Calculated properties

rutile iridium oxide / PBEsol / resistivity at 300 K 8.0 μΩ cm [measured: resistivity 50 μΩ cm (300 K)]
nickel monoaluminide (P-6m2) / PBEsol / resistivity times mean free path, ρλ (in the basal plane) 14.21 10⁻¹⁶ Ω m² / resistivity times mean free path, ρλ (along c) 6.362 10⁻¹⁶ Ω m²
TiMo (Pm-3m) / PBEsol+SOC / volume 15.3 Å³ per atom
ScPd3 (Pm-3m), constrained to the TiPd3 lattice / PBEsol / lowest optical phonon at the zone centre (negative if imaginary) 158.7 cm⁻¹
zinc-blende boron phosphide (F-43m) / PBEsol / volume 11.6 Å³ per atom [measured: volume 11.77 Å³/atom (diffraction)]
3R-copper gallium oxide, pressurized to 15 GPa / PBEsol (remark: without LO-TO splitting) / highest zone-center phonon frequency 775 cm⁻¹ [measured: CuGaO2 (rhombohedral delafossite, R-3m) at ambient pressure: highest zone-centre phonon 729 cm⁻¹ (Raman spectroscopy)]
boron nitride (F-43m), pressurized to 5 GPa / PBEsol / calculated smallest direct gap 8.849 eV [measured: BN (hexagonal layered, P63/mmc): smallest direct gap 6.36 eV (film, 300 K, photocurrent excitation spectroscopy)]
YNi2B2C (I4/mmm), -3% biaxial strain in the (001) plane / r2SCAN / calculated band gap 0.00 eV [measured: unstrained YNi2B2C (I4/mmm): band gap 0 eV (a metal, no gap)]
NbZrTi2N4 (P4/mmm) / PET-OMat-S (machine-learned potential) / shear modulus (Hill average) 140.2 GPa / Young's modulus (Hill average) 357.0 GPa / elastic constant C11 445.4 GPa / elastic constant C12 222.1 GPa / elastic constant C13 123.8 GPa / elastic constant C33 530.9 GPa
bcc niobium / PW91 / density of states within about 0.2 eV of the Fermi level 1.536 states/eV per atom / mean Fermi velocity 5.558 10⁵ m/s
Rb2PtC2 (P-3m1) / HSE06@PBE / calculated smallest direct gap 1.879 eV
hexagonal vanadium diboride / PBE / density of states within about 0.2 eV of the Fermi level 0.393 states/eV per atom / mean Fermi velocity 5.007 10⁵ m/s
β-H2CdO2, under biaxial strain of -2.4% in the (0001) plane, other dimensions fixed / LDA / mean electron effective mass 0.31 electron masses
calcium tungstate (I41/a) / PBEsol / elastic constant C33 128.5 GPa / elastic constant C44 28.00 GPa / Poisson's ratio (Hill average) 0.342 / longitudinal speed of sound in a polycrystal 4.394 km/s / transverse speed of sound in a polycrystal 2.151 km/s / elastic Debye temperature 307.2 K [measured: C33 128 GPa (single crystal, 293 K), C44 34 GPa (single crystal, 293 K), Poisson's ratio 0.31 (tetragonal, 293 K, Hill average of measured adiabatic single-crystal elastic constants), longitudinal speed of sound 4.553 km/s (tetragonal, 295 K, Hill average of single-crystal elastic constants), transverse speed of sound 2.466 km/s (tetragonal, 293 K, Hill average of measured adiabatic single-crystal elastic constants), Debye temperature 246.5 K (from elastic constants extrapolated to 0 K, counting 2 ions (Ca, WO4) per formula unit)]
A15 trivanadium silicide (Pm-3n), pressurized to 9 GPa / r2SCAN / lattice constant a 4.615 Å / density 6.114 g/cm³ / mean distance to the nearest neighbour 2.375 Å / shortest distance from V to its first shell of neighbours 2.307 Å / longest distance from V to its first shell of neighbours 2.826 Å / change in volume -3.983 % [measured: V3Si (Cr3Si type, Pm-3n) at ambient pressure: a = 4.726 Å; V3Si (cubic, Pm-3n) at ambient pressure: density 5.74 g/cm³]
RhPtAl2 (P4/mmm) / PBEsol / density of states within about 0.2 eV of the Fermi level 0.403 states/eV per atom / mean Fermi velocity 6.117 10⁵ m/s / elastic constant C11 216.3 GPa / elastic constant C12 236.2 GPa / elastic constant C13 158.8 GPa / elastic constant C33 331.3 GPa